First-principles data

Q: What does r²SCAN give for ScCd₂Zn (Fm3̄m, cubic) (lattice parameters set to ScAu₂Zn values)?
A: The C44 is 66.89 GPa and the VRH Poisson's ratio is 0.353.

Task: estimate the EAM (force field) result for Mo4Ag (I4/m).
Answer: C44 100.5 GPa, VRH Poisson's ratio 0.280, longitudinal sound velocity v_l (polycrystalline) 5.659 km s⁻¹, polycrystalline transverse sound velocity 3.130 km s⁻¹ and Debye temperature from elastic constants 410.5 K

Q: What does GGA-PBEsol give for bismuth antimonide (R3m, rhombohedral)?
A: The C44 is 24.47 GPa, the VRH Poisson's ratio is 0.268, the longitudinal sound velocity v_l (polycrystalline) is 2.919 km s⁻¹, the polycrystalline transverse sound velocity is 1.643 km s⁻¹ and the Debye temperature from elastic constants is 171.1 K.

Q: What does MACE-MPA-0 (machine-learned potential) give for MnAgGa2 (P4/mmm)?
A: The C44 is 7.64 GPa and the VRH Poisson's ratio is 0.393.

Task: estimate the SevenNet-0+D3(BJ) (machine-learned potential) result for CaS₂C₂O₆Br₆ (R3̄, rhombohedral).
Answer: C44 2.02 GPa and VRH Poisson's ratio 0.351

Q: What does LDA give for β-elemental thallium?
A: The C44 is 13.47 GPa and the VRH Poisson's ratio is 0.417.
In experiments on it, the C44 is 12 GPa (at 523 K, by inelastic neutron scattering). In experiments on Tl (P63/mmc), the Poisson's ratio is 0.45 (polycrystal, 295 K).

Task: estimate the MACE-MPA-0 (machine-learned potential) result for Hg₆SSeTe₄ (P3m1, trigonal).
Answer: C44 11.29 GPa, VRH Poisson's ratio 0.337, longitudinal sound velocity v_l (polycrystalline) 2.708 km s⁻¹, polycrystalline transverse sound velocity 1.343 km s⁻¹ and Debye temperature from elastic constants 138.0 K

Q: What does PET-MAD-S 1.6 (machine-learned potential) give for Nb₃TiC₂Ge₂ (P3m1, trigonal)?
A: The C44 is 146.9 GPa, the VRH Poisson's ratio is 0.291, the longitudinal sound velocity v_l (polycrystalline) is 6.175 km s⁻¹, the polycrystalline transverse sound velocity is 3.354 km s⁻¹ and the Debye temperature from elastic constants is 462.4 K.

Task: estimate the MACE-MPA-0 (machine-learned potential) result for Dy₃Li₃Si₂Ge (P6̄2m, hexagonal).
Answer: C44 59.85 GPa, VRH Poisson's ratio 0.192, longitudinal sound velocity v_l (polycrystalline) 4.471 km s⁻¹, polycrystalline transverse sound velocity 2.761 km s⁻¹ and Debye temperature from elastic constants 333.5 K

Q: What does PET-OMat-S (machine-learned potential) give for LaAu₅ (P6/mmm, hexagonal) (lattice parameters set to PuAu₅ values)?
A: The C44 is 12.84 GPa, the VRH Poisson's ratio is 0.408, the longitudinal sound velocity v_l (polycrystalline) is 3.182 km s⁻¹, the polycrystalline transverse sound velocity is 1.255 km s⁻¹ and the Debye temperature from elastic constants is 153.2 K.

Task: estimate the MACE-MPA-0 (machine-learned potential) result for MgBeSi₂As₄ (I4̄, tetragonal).
Answer: C44 43.94 GPa, VRH Poisson's ratio 0.303, longitudinal sound velocity v_l (polycrystalline) 5.537 km s⁻¹, polycrystalline transverse sound velocity 2.945 km s⁻¹ and Debye temperature from elastic constants 350.9 K

Task: estimate the EAM (force field) result for MgZrPd₂ (P6₃/mmc, hexagonal) (remark: doubtful: it relaxed to a cell whose proportions differ from the given one's by over 8%).
Answer: C44 20.03 GPa, VRH Poisson's ratio 0.402, longitudinal sound velocity v_l (polycrystalline) 4.634 km s⁻¹, polycrystalline transverse sound velocity 1.879 km s⁻¹ and Debye temperature from elastic constants 236.8 K